Calculated properties

When Fe₂GeO₅ (P2₁/c, #14) is calculated with r²SCAN, the theoretical E_gap is 1.32 eV.

When AlGeSe (R-3m) is calculated with r2SCAN+rVV10, the calculated density is 4.08 g/cm^3, the ΔE vs. competing phases is 12 meV/atom and the E_coh is 4.08 eV/atom.

When InSnSiN3 (Pmn21) is calculated with r2SCAN+rVV10, the heat of formation is -0.43 eV/atom.

When Na2Mn2Si2O7 (P21/c) is calculated with r2SCAN+U, the atomic volume is 12.8 Å³ per atom. In experiments on Na2Mn2Si2O7 (P21/c), the volume is 12.86 Å³/atom (diffraction).

We ran r²SCAN on Si₃As₄ (P4̄3m, #215) and found that its calculated density is 4.22 g/cm^3, its ΔE vs. competing phases is 68 meV/atom and its E_coh is 3.69 eV/atom.

We ran r²SCAN on MoBa₂N₂ (Cmcm, #63) and found that its calculated density is 5.76 g/cm^3, its ΔE vs. competing phases is 253 meV/atom, its E_coh is 4.47 eV/atom and its DOS at E_F is 0.33 per eV per atom.

When MoBr₂F₂ (Cmce, #64) is calculated with r2SCAN+U+rVV10, the energy of the lowest non-ferromagnetic order relative to the ferromagnetic state is -10.2 meV per magnetic atom.

We ran r²SCAN on the CoBaO₂ (102̄) surface (C2, #5) and found that its surface energy σ is 0.66 J m⁻².

We ran r2SCAN+D4 on scandium oxide bromide (P4/nmm, #129) and found that its shear elastic modulus is 26 GPa and its Young's modulus E is 65 GPa.

We ran r²SCAN on γ′-trinickel aluminide (Pm3̄m, #221) and found that its K_0 is 203 GPa. When it is measured, the bulk modulus is 174 GPa.

We ran r²SCAN on the (110) surface of CuAlSeS (Pna21) and found that its ionization energy is 4.73 eV.

We ran a test of r2SCAN+U's magnetic order (no splitting calculated) on FeZnBaF₇ (P2₁/c, #14) and found that its average altermagnetic spin splitting (HSE06) is 0.000 eV.

We ran r2SCAN+rVV10 on Cr2SiOSe4 (C2/m) and found that its calculated density is 4.61 g/cm^3, its ΔE vs. competing phases is 83 meV/atom, its E_coh is 4.35 eV/atom and its DOS at E_F is 0.19 per eV per atom.

We ran r²SCAN on Ca₃TeSe₂ (P6₃/mmc, #194) and found that its heat of formation is -2.17 eV/atom.

We ran HSE06 on Fe₂NiSiO₆ (P1̄, #2) and found that its atomic volume is 10.5 Å³ per atom.

We ran r²SCAN on SnFeBa (P1̄, #2) and found that its calculated density is 5.67 g/cm^3, its ΔE vs. competing phases is 63 meV/atom, its E_coh is 3.82 eV/atom and its DOS at E_F is 0.45 per eV per atom.